Simulation summary

monoclinic HfO6RuSr2 (space group C2/m), +0.5% (100) biaxial strain / DFT-PBEsol / atomic volume: 12.8 Å^3/atom
BN (space group Fmm2), -1.2% biaxial strain in the (010) plane / DFT (LDA) / atomic volume: 8.3 Å^3/atom; vs measured: unstrained BN (F-43m): volume 5.91 Å³/atom (diffraction)
CdSnO3 (space group R32), +1.6% biaxial strain in the (11-20) plane, other dimensions held / DFT-PBEsol / average nearest-neighbor distance ⟨dNN⟩: 2.130 angstrom / shortest center-to-vertex distance in the Sn coordination polyhedron: 2.082 angstrom / longest Sn bond length in the first coordination shell: 2.151 angstrom
ZnPbS2 (space group P4mm) / LDA (VWN) (remark: doubtful) / near-Fermi-level density of states (DOS, window half-width ≈ 0.2 eV): 0.163 states/eV per atom
trigonal Si5Sn (space group P3m1), -1.2% (0001) biaxial strain / DFT-r2SCAN / a-axis length: 3.928 angstrom / c-axis lattice parameter: 9.829 angstrom / density: 3.276 g/cm^3 / average nearest-neighbor distance ⟨dNN⟩: 2.379 angstrom / shortest center-to-vertex distance in the Si coordination polyhedron: 2.337 angstrom / longest Si bond length in the first coordination shell: 2.592 angstrom
trigonal AuCuSn2 (space group P-3m1) / AM05 / near-Fermi-level density of states (DOS, window half-width ≈ 0.2 eV): 0.334 states/eV per atom / average electron speed at the Fermi level: 11.19 10⁵ m/s
Cd2SSe (space group P4/mmm) / DFT (LDA) / atomic volume: 20.7 Å^3/atom
orthorhombic O10SbTa3 (space group Pmm2), ε_[001] = +2.4%, uniaxial / PET-OMAD-S (machine-learned potential) / strain-induced change in total energy: 6.095 meV per atom / σ (uniaxial, tension positive): 5.815 GPa